First-principles data

## Cu2ZnSiSe4 (Pmn21)
DD-r²SCANH with spin-orbit coupling results
theoretical band gap: 1.72 eV
lab value: band gap 2.15 eV (wurtz-stannite, indirect, E perpendicular to c, extrapolated to 0 K)

## cubic CsF<sub>6</sub>HfRb (F-43m, cubic)
HSE results
theoretical band gap: 9.36 eV

## rhombohedral CaO<sub>6</sub>Sn<sub>2</sub>Sr (R3, rhombohedral)
HSE results
theoretical band gap: 4.64 eV

## NaCoAs (P4/nmm)
r²SCAN results
theoretical band gap: 0.00 eV

## cubic Lu<sub>2</sub>O<sub>7</sub>Si<sub>2</sub> (Fd-3m, cubic)
r²SCAN results
theoretical band gap: 5.71 eV
lab value: Lu2O7Si2 (C2/m): optical gap 7.15 eV (10 K, exciton peak in synchrotron VUV luminescence excitation)

## monoclinic F<sub>6</sub>Ge<sub>2</sub>OTi (C2, monoclinic)
HSE results
theoretical band gap: 4.84 eV

## hexagonal AcBO<sub>3</sub> (P6<sub>3</sub>mc, hexagonal)
HSE results
theoretical band gap: 6.00 eV

## cubic Ba<sub>2</sub>H<sub>6</sub>MgPd (Fm-3m, cubic)
HSE results
theoretical band gap: 0.18 eV

## tetragonal C<sub>2</sub>FPdRb<sub>3</sub> (P4/mmm, tetragonal)
HSE results
theoretical band gap: 1.94 eV

## cubic PbPtTe (P2<sub>1</sub>3, cubic)
r²SCAN+rVV10 results
theoretical band gap: 0.00 eV

## BaMn2Sb2 (I4/mmm)
HSE results
theoretical band gap: 0.84 eV
lab value: band gap 0.41 eV (tetragonal ThCr2Si2-type, four-probe electrical resistivity)

## KClF2 (R-3m)
HSE results
theoretical band gap: 5.26 eV

## TlAu3S2 (P-3m1)
HSE results
theoretical band gap: 1.19 eV

## cubic BaCd<sub>2</sub>Sr (Fm-3m, cubic)
GGA-PBE results
theoretical band gap: 0.00 eV

## monoclinic B<sub>2</sub>CsO<sub>6</sub>Ta (Cm, monoclinic)
DD-r²SCANH with spin-orbit coupling results
theoretical band gap: 6.51 eV

## tetragonal F<sub>5</sub>KSn<sub>2</sub> (I4/mmm, tetragonal)
r²SCAN+rVV10 results
theoretical band gap: 3.78 eV

## NaAuS2 (Amm2)
HSE results
theoretical band gap: 1.17 eV

## Na2PdO3 (C2/m)
evGW0 results
theoretical band gap: 3.02 eV

## monoclinic GeSn<sub>2</sub>Sr<sub>3</sub>Te<sub>6</sub> (Pm, monoclinic)
HSE results
theoretical band gap: 1.12 eV

## trigonal AlInO<sub>6</sub>Te (P312, trigonal)
r²SCAN results
theoretical band gap: 2.73 eV

## tetragonal N<sub>6</sub>Sr (I4/mmm, tetragonal)
HSE results
theoretical band gap: 4.13 eV

## TlRa2TaO6 (Fm-3m)
DD-r²SCANH with spin-orbit coupling results
theoretical band gap: 4.10 eV

## orthorhombic GeK<sub>2</sub>O<sub>2</sub> (P2<sub>1</sub>2<sub>1</sub>2<sub>1</sub>, orthorhombic)
HSE results
theoretical band gap: 3.38 eV

## TaWAs2 (P-6m2)
r²SCAN results
theoretical band gap: 0.00 eV